Q: What does SevenNet-0 (machine-learned potential) give for Ta3VS10 in P4mm, No. 99 (pressure: 1 GPa)?
A: The V/N is 32.6 Å^3/atom.

Task: estimate the r²SCAN result for Si8C5Ge3 in Cm (-1.2% uniaxial strain along [001]).
Answer: V/N 13.6 Å^3/atom

Q: What does PET-OMat-S (machine-learned potential) give for InAlPSb in Pmm2, No. 25?
A: The V/N is 22.4 Å^3/atom.

Experimentally, KH2N (P21/m) has a volume of 13.86 Å³/atom (diffraction).
Task: estimate the optB88-vdW result for KH2N in P4_2/ncm, No. 138.
Answer: V/N 12.4 Å^3/atom

When SrZrO3 (Pnma) is measured, the volume is 13.79 Å³/atom (diffraction).
Q: What does r²SCAN give for cubic strontium zirconium oxide?
A: The V/N is 14.3 Å^3/atom.

Q: What does GGA-PBEsol give for HfWV2O8 in Cmm2, No. 35?
A: The V/N is 10.9 Å^3/atom.

Q: What does MACE-MPA-0 (machine-learned potential) give for Nb2TaRe in P2/m?
A: The V/N is 17.2 Å^3/atom.

Q: What does DFT-LDA give for Co2MoVP4 in P-6m2, No. 187 (under uniaxial strain of +1.5% in the [0001] direction)?
A: The V/N is 12.4 Å^3/atom.

Task: estimate the DFT-LDA result for RuNi in R-3m.
Answer: V/N 11.7 Å^3/atom

Experimentally, unstrained Cu3SbS4 (I-42m) has a volume of 19.49 Å³/atom (diffraction).
Q: What does r²SCAN give for famatinite Cu3SbS4 in I-42m (-0.75% biaxial strain in the (001) plane)?
A: The V/N is 19.3 Å^3/atom.

Q: What does GGA-PBE give for Hf2N2O in I4/mmm, No. 139?
A: The V/N is 17.3 Å^3/atom.

In experiments on Sr2TiO4 (I4/mmm) at ambient pressure, the volume is 13.58 Å³/atom (diffraction).
Task: estimate the WC result for Ruddlesden-Popper Sr2TiO4 in I4/mmm (at 6 GPa).
Answer: V/N 13.0 Å^3/atom

Q: What does DFT-LDA give for TaAl2 in Cmmm?
A: The V/N is 15.5 Å^3/atom.

Experimentally, unstrained ScAlO3 (Pnma) has a volume of 9.30 Å³/atom (293 K, diffraction).
Q: What does GGA-PBEsol give for ScAlO3 (scandium aluminate) in R32, No. 155 ((11-20)-plane biaxial strain: +0.75%)?
A: The V/N is 10.1 Å^3/atom.

Task: estimate the r²SCAN result for TaMnZn in Ama2, No. 40.
Answer: V/N 13.8 Å^3/atom

Q: What does GGA-PBEsol give for Ga2TeS in Fmmm, No. 69 (pressure: 1.5 GPa)?
A: The V/N is 22.6 Å^3/atom.

Task: estimate the GGA-PBE result for La4HfTi3O14 in R-3m, No. 166.
Answer: V/N 13.4 Å^3/atom

Task: estimate the GGA-PBEsol result for IrNiSi2 in Pmn2_1, No. 31.
Answer: V/N 13.1 Å^3/atom

Q: What does r²SCAN give for TiWC in P3m1, No. 156 ((10-10)-plane biaxial strain: -1%)?
A: The V/N is 12.4 Å^3/atom.

In experiments on BaPbO3 (Imma), the volume is 15.44 Å³/atom (diffraction).
Task: estimate the vdW-DF result for BaPbO3 in Imma (started as C2/m).
Answer: V/N 17.5 Å^3/atom

Task: estimate the GGA-PBEsol result for ZrPtSi2 in Pmc2_1, No. 26 (under uniaxial strain of -1% in the [010] direction).
Answer: V/N 16.2 Å^3/atom

Q: What does GGA-PBEsol give for RuRhCo2Al4 in Pmm2, No. 25 (under uniaxial strain of +0.8% in the [010] direction)?
A: The V/N is 12.3 Å^3/atom.

Q: What does PET-OMat-S (machine-learned potential) give for PbZrTe3 in P63/mmc?
A: The V/N is 33.2 Å^3/atom.

Task: estimate the DFT-LDA result for VTiSi2 in Cmmm, No. 65 (under uniaxial strain of +3% in the [001] direction).
Answer: V/N 13.2 Å^3/atom